LDA gives L12 TaCo3 (Pm-3m) a mean atomic volume of 11 Å^3/atom. Experiment gives it a volume of 12.36 Å³/atom (diffraction). r2SCAN gives O8Rb3Ta (I-42m) (under uniaxial strain of +1.2% in the [100] direction) a mean atomic volume of 17 Å^3/atom. In the lab, unstrained O8Rb3Ta (I-42m) shows a volume of 16.76 Å³/atom (diffraction). r2SCAN gives AlGa3P4 (P-43m) (on the lattice of AlIn3P4) a me* of 0.08 m_e. PBE predicts that BaNa2S2 (P-3m1) has a me* of 0.30 m_e. TPSS predicts that Cl2CsCu (Cmcm) has a theoretical energy band gap of 2.2 eV. PET-MAD-S 1.6 (machine-learned potential) predicts that Ge2O6Ti (C2) (biaxial ε∥ = +2.25%, (001) plane) has an E_strain of 2.371 meV per atom and an average in-plane stress (tensile positive) of 1.092 GPa. GW (G0W0@PBE) predicts that monoclinic HfO2 (P21/c) has a theoretical smallest valence-to-conduction band gap at the same k-point of 5.695 eV. Measurements on HfO2 (P21/c) find a smallest direct gap of 5.61 eV (monoclinic, powder, 300 K, diffuse reflectance). vdW-DF2 gives ZnPb2O3 (P4/nmm) a hole eff. mass (directional harmonic avg.) of 0.830 m_e. PBE predicts that Ag2Li (P-3m1) has a formation energy from the elements of -0.1 eV per atom. PBEsol predicts that Pb4SeTe3 (R-3m) has a mean atomic volume of 33 Å^3/atom. PBEsol gives NaLaTi2O6 (I-42m) a length of lattice vector a of 5.405 Å, a c lattice constant of 7.797 Å, a theoretical density of 5.156 g/cm^3 and a mean distance to the closest neighbouring atom of 2.055 Å. PBE predicts that VBiAl2O6 (R3) has a theoretical density of 6.394 g/cm^3, a mean distance to the closest neighbouring atom of 1.955 Å, a length of lattice vector a of 5.222 Å, a c lattice constant of 13.52 Å and an average nearest-neighbor distance at the 6-coordinate V site of 2.076 Å. HSE06@PBE gives GeO6Si2 (C2) a theoretical energy band gap of 6.5 eV. PET-MAD-S 1.6 (machine-learned potential) predicts that MgO (biaxial ε∥ = -0.8%, (001) plane) has an E_strain of 1.349 meV per atom and an average in-plane stress (tensile positive) of -2.950 GPa. PBEsol predicts that TiNiSi4 (R-3m) (-3% uniaxial strain along [1-100]) has a theoretical energy band gap of 0.0 eV. r2SCAN predicts that stannite Cu2HgGeS4 (I-42m) (+1% biaxial strain in the (001) plane) has a length of lattice vector a of 5.564 Å, a c lattice constant of 10.35 Å, a theoretical density of 5.478 g/cm^3, a mean distance to the closest neighbouring atom of 2.309 Å, a shortest center-to-vertex distance in the Ge coordination polyhedron of 2.255 Å and a longest Ge–neighbour distance in the first coordination sphere of 2.255 Å. Experimentally, unstrained Cu2HgGeS4 (stannite, I-42m) has a = 5.49, c = 10.55 Å (300 K) and a density of 5.53 g/cm³ (300 K, X-ray). PBE predicts that Cr3HfN4 (Pm-3m) (remark: not the ground state) has a net magnetic moment μ of 1.1 μ_B/atom. GFN1-xTB (tight binding) gives Mo2S3Se (P3m1) (-2% uniaxial strain along [0001]) (remark: doubtful: it relaxed to a cell whose proportions differ from the given one's by over 8%) a mean atomic volume of 18 Å^3/atom. GFN1-xTB (tight binding) gives anatase O2Ti (I4_1/amd) (biaxial ε∥ = -1.6%, (100) plane) a mean atomic volume of 10 Å^3/atom. In experiments on unstrained O2Ti (I41/amd), the volume is 11.36 Å³/atom (diffraction). PBEsol gives HfN4Ti3 (Cmmm) (biaxial ε∥ = +2%, (100) plane) a theoretical energy band gap of 0.0 eV. PBE predicts that HfSi4Ti2Zr (Pm) (under uniaxial strain of +3% in the [001] direction) has a length of lattice vector a of 5.138 Å, a lattice constant b of 3.674 Å, a c lattice constant of 6.983 Å, a theoretical density of 6.019 g/cm^3, a mean distance to the closest neighbouring atom of 2.541 Å and a shortest center-to-vertex distance in the Hf coordination polyhedron of 2.661 Å. LAK gives cubic HfO3Pb a theoretical smallest valence-to-conduction band gap at the same k-point of 3.090 eV. Measurements on HfO3Pb (perovskite, Pbam) find a band gap of 3.4 eV (optical measurement). MACE-MPA-0+D3(BJ) (machine-learned potential) gives CaO7Sr2Ti2 (I4mm) a formation energy from the elements of -3.3 eV per atom. PBE predicts that BaO6Sb2 (P-31m) has a mean atomic volume of 16 Å^3/atom. When it is measured, the volume is 15.59 Å³/atom (294 K, diffraction). Stillinger-Weber (force field) gives Cd5SSe7Zn3 (R3m) a mean atomic volume of 25 Å^3/atom. r2SCAN+rVV10 gives CuMnO2 (P-1) (at a pressure of 4.5 GPa) a me* of 0.98 m_e. PET-OMat-S (machine-learned potential) predicts that CdSe (F-43m) (on the lattice of CdS) has an isotropic shear modulus μ (Hill approximation) of 9.51 GPa, a modulus of elasticity (Hill average) of 27.47 GPa, an elastic stiffness constant C11 of 87.16 GPa, an elastic stiffness constant C12 of 78.13 GPa and an elastic stiffness constant C44 of 15.59 GPa. Experimentally, CdSe (F-43m) has a Young's modulus of 53 GPa (film, on GaSb (211)B substrate, nanoindentation). Experimentally, unstrained CdSe (P63mc) has a shear modulus of 15.3 GPa. PBE gives rock salt SeSn a length of lattice vector a of 6.051 Å, a theoretical density of 5.926 g/cm^3 and a mean distance to the closest neighbouring atom of 3.026 Å. When it is measured, a = 6.02 Å (cF8). When SeSn (orthorhombic, Pnma) is measured, the density is 6.179 g/cm³ (300 K). LAK gives AuLiP2Y (Pmmm) (remark: doubtful: it includes the strain energy of another functional's geometry) a formation energy from the elements of -0.7 eV per atom. HSEsol predicts that CCrNTi (Pm) has a maximum local spin moment of 2.662 μB. LDA gives Ga3In3S2Se4 (Cm) (under uniaxial strain of -1% in the [100] direction) a me* of 0.09 m_e. GFN1-xTB (tight binding) predicts that GeSi2Sn (P-4m2) ((110) biaxial strain, ε∥ = +1%, ε⊥ = 0) (remark: without LO-TO splitting) has a highest-frequency Γ mode without LO–TO splitting of 344 cm^-1.